Computed values

| compound | symmetry | case | functional | remark | volume [A^3/atom] | expt. |
|---|---|---|---|---|---|---|
| SnPb4SeTe4 | #12 | +1% strain applied along the [001] axis | r2SCAN | - | 33.3 | - |
| Mg2HgZnS4 | #156 | - | HSE06 | - | 22.8 | - |
| HfIr3 | Pm-3m | - | r2SCAN | - | 15.3 | volume 15.13 Å³/atom (diffraction) |
| Sc2InN3 | Immm | at 10 GPa | r2SCAN | - | 11.4 | - |
| KAg3ZrSe4 | #215 | +1.6% strain applied along the [110] axis | r2SCAN | - | 30.3 | - |
| GaAuBi2 | #160 | - | AM05 | - | 31.9 | - |
| BaRhAs2 | #166 | - | SevenNet-0 (machine-learned potential) | doubtful: it relaxed to a cell whose proportions differ from the given one's by over 8% | 23.2 | - |
| ScAuAg2 | #99 | - | PBEsol | - | 17.8 | - |